DFT results

compound	space group	case	functional	remark	result	experiment
Cd1 Hg2 Se1 Te2	I-4m2, #119	substitutional Bi on the Te site, 1 in 10	HSE	doubtful: the moment doesn't fit the electron count, so bands are partly filled on this k-mesh	calculated gap between filled and empty levels 0.000 eV; net spin moment of the cell 0.500 μB; largest spin moment on one atom 0.091 μB	-
(100)-oriented Cd1 Mg2 S2 Se1 surface	Cmc2_1, #36	18.5 Å film	HISS	-	calculated band gap 3.96 eV	-
Y3NiZn2Al3 intermetallic	P-62m, #189	neutral vacancy on the Y sublattice, 27-atom cell	r²SCAN	-	mean outward shift of the defect site's first shell of neighbours -0.057 Å; largest shift of a host atom 0.156 Å	-
iron aluminum silicide Fe3Al2Si3	P-1, #2	-	HSE	-	calculated widest gap near the Fermi level 1.060 eV; calculated gap between filled and empty levels 1.060 eV	band gap = 0.18 eV (polycrystal, Arrhenius plot of resistivity)
manganese boride MnB	Cmcm, #63	substitutional Cu on the Mn site, 1 in 12	r²SCAN	-	lattice constant a 2.992 Å; lattice constant b 7.621 Å; lattice constant c 2.945 Å; mean distance from the doped site to its 7 nearest neighbours 2.232 Å; change in volume per atom 0.625 %	-
RhNi3 intermetallic	Pm-3m, #221	-	GGA-PBEsol	-	elastic Debye temperature 475.9 K	-
Ge15 Si1	P1, #1	neutral vacancy on the Ge sublattice (site 8 of 15), 32-atom cell, Ge-rich	r2SCAN+rVV10	doubtful	defect formation energy 2.58 eV	-
copper tungsten oxide Cu2WO4	P-1, #2	substitutional Be on the Cu site (site 1 of 5), 1 in 8	r²SCAN	-	net spin moment of the cell 1 μB	-
TaRu3 intermetallic	R-3m, #166	(0001) surface plane, 8.8 Å film	HSE	doubtful: it includes the strain energy of another functional's geometry	surface energy 2.37 J/m²	-
TiNbVIr intermetallic	-	(110) thin film, about 13 Å thick	GGA-PBEsol	-	work function 4.49 eV	-
CuGa4AlTe8	P-42m	neutral Cu-on-Ga antisite, 28-atom cell, from the pure elements	DFT-LDA	doubtful: it includes the strain energy of another functional's geometry	defect formation energy 1.42 eV	-
TaFeCo4 intermetallic	F-43m, #216	substitutional Nb on the Ta site, 1 in 4	PET-OMat-S (machine-learned potential)	-	substitution energy 0.22 eV	-
(010)-oriented As1 La5 P4 surface	Immm, #71	12.0 Å film	HSE	-	ionization potential 3.90 eV	-
Mn5Si	P-62m	(10-10) surface, 7.3 Å film	GGA-PBEsol	doubtful	density of states within about 0.2 eV of the Fermi level 0.932 states/eV per atom; spin polarisation near the Fermi level -3.38 %; largest spin moment on one atom 2.821 μB	-
Fe5Ga intermetallic	C2/m, #12	(010) surface plane, 8.0 Å film	DFT-LDA	-	density of states within about 0.2 eV of the Fermi level 0.988 states/eV per atom; spin polarisation near the Fermi level -29.16 %; largest spin moment on one atom 2.477 μB	-
CaMg14Hf intermetallic	P4/mmm, #123	neutral vacancy on the Mg sublattice (site 4 of 5), 32-atom cell	HISS	-	density of states within about 0.4 eV of the Fermi level 0.472 states/eV per atom	-
tungsten titanium molybdenum telluride W2TiMoTe8	P-6m2, #187	neutral vacancy on the Te sublattice (site 4 of 4), 36-atom cell	r2SCAN-L	-	density of states within about 0.4 eV of the Fermi level 0.153 states/eV per atom	-
P1 S2 Sc4 Si1	I-4m2, #119	-	GGA-PBEsol	-	volume 18.0 Å³ per atom	-
titanium molybdenum cobalt silicide Ti3MoCo2Si3	Amm2, #38	(010) surface plane, 21.5 Å film	optPBE-vdW	-	density of states within about 0.2 eV of the Fermi level 0.696 states/eV per atom	-
InSn intermetallic	P-6m2, #187	substitutional Cd on the In site, 1 in 18	HISS	doubtful	density of states within about 0.4 eV of the Fermi level 0.414 states/eV per atom	-
Sr6Pt2Au intermetallic	P-31m, #162	(11-20) surface plane, 14.8 Å film	GGA-PBEsol	-	surface energy 0.64 J/m²	-
titanium niobium antimonide Ti2NbSb	P4/mmm, #123	(110) surface plane, 4.9 Å film	GGA-PBEsol	-	surface energy 1.47 J/m²	-
Ni2AgCuAl6 intermetallic	P3m1, #156	-	GGA-PBEsol	-	bulk modulus 124 GPa	-
Ba1 La1 N1 O1	R3m, #160	-	vdW-DF	doubtful: it includes the strain energy of another functional's geometry	energy of formation -2.21 eV per atom	-
Sr2TiCrO6	Fm-3m	neutral Li interstitial, 40-atom cell	GGA-PBEsol	-	density of states within about 0.4 eV of the Fermi level 0.265 states/eV per atom; spin polarisation near the Fermi level 98.03 %; net spin moment of the cell 9 μB; largest spin moment on one atom 1.802 μB	-
SrRhZn	P4/nmm	(100) surface, 4.5 Å film	AM05	doubtful	density of states within about 0.2 eV of the Fermi level 0.579 states/eV per atom	-
Sr2NiPdIn2 intermetallic	Pmn2_1, #31	-	GGA-PBEsol	-	volume 23.3 Å³ per atom	-
Tl4Cr2F2I5Cl	C2/m	-	HISS	-	largest spin moment on one atom 3.367 μB	-
α-CaF2	-	substitutional Nb on the Ca site, 7.69% Nb	HSE	doubtful: a missing or small moment may come from starting with too little spin, or none	net spin moment of the cell 1 μB; largest spin moment on one atom 0.781 μB	-
Se3 Te5 W4	Cm, #8	-	r2SCAN+rVV10	-	volume 24.1 Å³ per atom	-
211 MAX phase Nb2AlC	-	-	r²SCAN	-	density of states within about 0.4 eV of the Fermi level 0.340 states/eV per atom	-
strontium aluminum germanide Sr3Al2Ge4	C2/m, #12	(110) surface plane, 15.8 Å film	HSE12	-	calculated band gap 0.00 eV	-